IGZO (InGaZnO₄) [R3m], (112̄0) slab, t_film = 8.3 Å / PET-OMat-S (machine-learned potential) / E_surf: 0.99 J/m²
CuPt-ordered GaAlAs2 [R3m], (11-20) surface, 8.1 Å film / PET-OMat-S (machine-learned potential) / E_surf: 0.63 J/m²
titanium nitride (TiN), (001) slab, t_film = 14.7 Å / GGA-PBE (remark: doubtful: it includes the strain energy of another functional's geometry) / E_surf: 1.33 J/m²
In₃Sr [P6₃/mmc], (0001) slab, t_film = 5.0 Å / WC (remark: doubtful: it includes the strain energy of another functional's geometry) / E_surf: 0.59 J/m²
molybdenum (Mo), (001) slab, t_film = 7.8 Å / GGA-PBE (remark: doubtful: it includes the strain energy of another functional's geometry) / E_surf: 3.34 J/m² [expt.: Mo (Im-3m): mean surface energy = 3 J/m²]
Ti4CN [I-4m2], (100) surface, 6.2 Å film / GGA-PBE (remark: doubtful: it includes the strain energy of another functional's geometry) / E_surf: 1.96 J/m²
hafnium titanate (HfTiO₄) [P2₁], (001) slab, t_film = 5.0 Å / MS2 (remark: doubtful: it includes the strain energy of another functional's geometry) / E_surf: 2.51 J/m²
Hf3CN2 [C2/m], (100) surface, 4.9 Å film / GGA-PBE / E_surf: 3.50 J/m²
PtPdGeSi [Pmn2₁], (100) slab, t_film = 7.2 Å / GGA-PBE / E_surf: 1.20 J/m²
Sc₂In₂AlN₅ [Imm2], (010) slab, t_film = 4.6 Å / AM05 (remark: doubtful: it includes the strain energy of another functional's geometry) / E_surf: 1.01 J/m²
Ga4AlP4As [R3m], (11-20) surface, 3.9 Å film / GGA-PBEsol / E_surf: 0.68 J/m²
CsCl-type MgPd, (110) slab, t_film = 11.3 Å / EAM (force field) / E_surf: 0.75 J/m²
antifluorite diberyllium boride, (111) slab, t_film = 15.8 Å / GGA-PBEsol / E_surf: 2.07 J/m²
YScInN3 [P3m1], (11-20) surface, 6.7 Å film / GGA-PBE / E_surf: 1.78 J/m²
ZrTiSi2 [P21/m], (010) surface, 3.7 Å film / LDA (remark: doubtful: it includes the strain energy of another functional's geometry) / E_surf: 2.22 J/m²
CuSi₂P₃ [P3m1], (112̄0) slab, t_film = 7.5 Å / GGA-PBE / E_surf: 0.53 J/m²